DFT results

TiTaSi2 (space group P4/mmm), using the TiTaAl2 cell parameters; LAK; density of states within about 0.2 eV of the Fermi level 0.554 states/eV per atom
wurtzite boron nitride; r2SCAN; computed band gap 5.77 eV; vs measured: BN (hexagonal, P63/mmc): band gap = 6.4 eV (approximate)
zinc-blende AlP (space group F-43m), -1% uniaxial strain along [001]; GLLB-SC (remark: doubtful: the result may have an error that comes from the set-up or the analysis); mean electron mass 0.35 m_e
TiTaB2 (space group P4/mmm), using the TiTaC2 cell parameters; PBE; density of states within about 0.2 eV of the Fermi level 0.298 states/eV per atom; mean Fermi velocity 7.635 10⁵ m/s
IrCuAl2 (space group P4/mmm); PBE; energy of formation -0.56 eV/atom
MgZnTe2 (space group P-4m2), under biaxial strain of -1.5% in the (001) plane; PBEsol; bulk modulus 46 GPa
LuAu2 (space group I4/mmm); CHGNet 0.3.0 (machine-learned potential); elastic constant C44 12.49 GPa; Poisson's ratio (Hill average) 0.419; longitudinal speed of sound in a polycrystal 2.854 km/s; transverse speed of sound in a polycrystal 1.066 km/s; elastic Debye temperature 131.5 K
LaCo2B2 (space group I4/mmm); PBEsol; resistivity from phonons at 300 K (in the basal plane) 25.05 μΩ cm; resistivity from phonons at 300 K (along c) 15.64 μΩ cm; electron-phonon coupling constant λ 0.325; electrons' mean free path at 300 K 7.276 nm; vs measured: resistivity = 70 μΩ cm (polycrystal, 300 K, DC four-probe)